NbAs [I4₁md] / r2SCAN meta-GGA / elastic stiffness coefficient c44 90.14 GPa / ν_VRH 0.267 / longitudinal sound speed in the polycrystalline material 6.140 km s⁻¹ / vt (polycrystal) 3.460 km s⁻¹ / Debye temperature ΘD from the average sound velocity 440.8 K; vs measured: Debye temperature 450 K (Weyl semimetal phase, single crystal, calorimetric, thermal relaxation calorimetry)
Al₂NP [P6̄m2] / DFT-LDA (remark: without LO-TO splitting) / highest-frequency Γ mode without LO–TO splitting 759 cm⁻¹
ScInO₃ [R3̄] / MACE-MPA-0 (machine-learned potential) / elastic stiffness coefficient c44 42.64 GPa / ν_VRH 0.295 / longitudinal sound speed in the polycrystalline material 6.218 km s⁻¹ / vt (polycrystal) 3.355 km s⁻¹ / Debye temperature ΘD from the average sound velocity 468.1 K
Mg₂CdZn₃O₆ [P3m1] / DFT (PBE) / effective mass of electrons 0.21 m_0
AgCrSnS4 [P2/m] / DFT (PBE) / total magnetic moment per atom 0.42 μB per atom
Co3PtSi4 [R3] / DFT-LDA / N(E) within ~0.2 eV of EF 0.427 states/eV per atom
HfTaB2 [P4/mmm], on the lattice of HfTaC2 / DFT (PBEsol) / N(E) within ~0.2 eV of EF 0.281 states/eV per atom / Fermi-surface average of vF 8.343 10⁵ m/s / G_Hill 170.7 GPa / polycrystalline Young's modulus (Hill) 435.0 GPa / elastic stiffness coefficient c11 528.6 GPa / elastic stiffness coefficient c12 308.9 GPa
ordered W₀.₂₅Mo₀.₇₅S₂ [Imm2] / r²SCAN+D3(BJ) / longest Mo bond length in the first coordination shell 2.408 angstrom
ordered Ga₀.₅Al₀.₅N [P3m1], ordered, space group P3m1, 50% unlike pairs / PBE+D3 / cell volume per atom 11.3 Å3/atom
HfWO₅ [Pm], -2% (001) biaxial strain / PET-OMAD-S (machine-learned potential) / elastic strain energy 11.25 meV per atom / ⟨σ∥⟩ (tension positive) -6.696 GPa
shandite Co₃In₂S₂ / SevenNet-0 (machine-learned potential) / cell volume per atom 16.0 Å3/atom; vs measured: volume 15.93 Å³/atom (diffraction)
ordered Sc₀.₅In₀.₅N [R3̄m], [0001] axis strained uniaxially by -1.5% / optB88-vdW / cell volume per atom 12.2 Å3/atom
HfZr2O6 [Immm] / DFT-LDA / effective mass of electrons 0.76 m_0
SnGe₂O₃ [P4/mmm] / r2SCAN meta-GGA / N(E) within ~0.4 eV of EF 0.240 states/eV per atom
NbSe₂, nanosheet, uniaxial strain of -1% parallel to the shortest primitive vector / DFT (PBE) / average nearest-neighbor distance 2.610 angstrom / distance between the outermost atomic planes 3.364 angstrom / minimum first-shell coordination distance d_min of Nb 2.610 angstrom / longest Nb bond length in the first coordination shell 2.618 angstrom / in-plane lateral strain 0.352 %
In3GaP4 [P-43m], -3% biaxial strain in the (001) plane, other dimensions held / DFT (PBEsol) (remark: doubtful) / effective mass of electrons 0.09 m_0
Li2BaSrBr6 [P4/mmm] / PET-MAD-S 1.6 (machine-learned potential) / K0 32 GPa
PtNi₃Sn₂Si₂ [Pm] / DFT (PBEsol) / N(E) within ~0.2 eV of EF 0.300 states/eV per atom
Nd₂CuO₄ [I4/mmm], [001] axis strained uniaxially by +1.5% / DFT-LDA / N(E) within ~0.2 eV of EF 2.691 states/eV per atom / spin polarisation in the vicinity of the Fermi level 97.29 % / maximum site-projected spin moment 2.713 μB / elastic strain energy 1.731 meV per atom / uniaxial stress σ (positive in tension) 3.285 GPa; vs measured: unstrained Nd2CuO4 (I4/mmm): ordered moment 1.3 μB (for Nd, 0.4 K, neutron diffraction)
ordered Mg₀.₅Zn₀.₅F₂ [Cmmm], under +1.5% shear between [010] and [001] / r2SCAN meta-GGA / calculated VBM–CBM gap 5.55 eV
KCuH₃ [I4/mcm], +3% (001) biaxial strain / PBE+D3(BJ) / cell volume per atom 11.7 Å3/atom
Cs₂AgTaS₄ [Fddd], [001] axis strained uniaxially by +2% / DFT (PBEsol) / longest Ta bond length in the first coordination shell 2.290 angstrom / average transverse strain -0.418 %
normal spinel Mg2SnO4 [Fd-3m] / MACE-MPA-0 (machine-learned potential) / longitudinal sound speed in the polycrystalline material 7.103 km s⁻¹ / vt (polycrystal) 3.789 km s⁻¹ / Debye temperature ΘD from the average sound velocity 556.3 K; vs measured: longitudinal speed of sound 6.83 km/s (spinel, polycrystal), transverse speed of sound 3.91 km/s (spinel, polycrystal)
Ge₂OS [P4̄m2] / rev-vdW-DF2 / calculated VBM–CBM gap 0.15 eV
ordered SnS₀.₅Se₀.₅ [P4/mmm], +1.6% axial strain along [100] at fixed cross-section / DFT (PBEsol) / lowest zone-center optical phonon frequency (negative if imaginary) -70.31 cm⁻¹
ordered YSc₀.₅Ga₀.₅N₂ [P4mm], keeping the Y₂ScInN₄ lattice / WC / calculated smallest direct gap 0.450 eV
NbMoPt₄Si₆ [Pm], [010] axis strained uniaxially by -0.5% / DFT (PBEsol) / N(E) within ~0.4 eV of EF 0.222 states/eV per atom / elastic strain energy 0.226 meV per atom / uniaxial stress σ (positive in tension) -0.966 GPa
stishovite (SiO2) [P42/mnm] / DFT (PBEsol) / cell volume per atom 7.9 Å3/atom; vs measured: volume 7.77 Å³/atom (diffraction)
Co₂Pt₃Si₁₀ [I4/mmm], +2.4% (001) biaxial strain / r2SCAN meta-GGA / N(E) within ~0.4 eV of EF 0.167 states/eV per atom / elastic strain energy 8.502 meV per atom / ⟨σ∥⟩ (tension positive) 3.759 GPa
In₄C₃ [R3̄m] / DFT (PBE) / calculated VBM–CBM gap 0.00 eV
Li₈SnO₆ [P6₃cm] / r2SCAN meta-GGA / G_Hill 46.36 GPa / polycrystalline Young's modulus (Hill) 115.6 GPa / elastic stiffness coefficient c11 132.3 GPa / elastic stiffness coefficient c12 56.03 GPa / elastic stiffness coefficient c13 44.04 GPa
TaTiC2 [R-3m] / DFT (PBE) / density 9.780 g cm⁻³ / average nearest-neighbor distance 2.200 angstrom / cell length a 3.123 angstrom / lattice parameter c 15.25 angstrom / mean Ta-site bond distance (CN = 6) 2.217 angstrom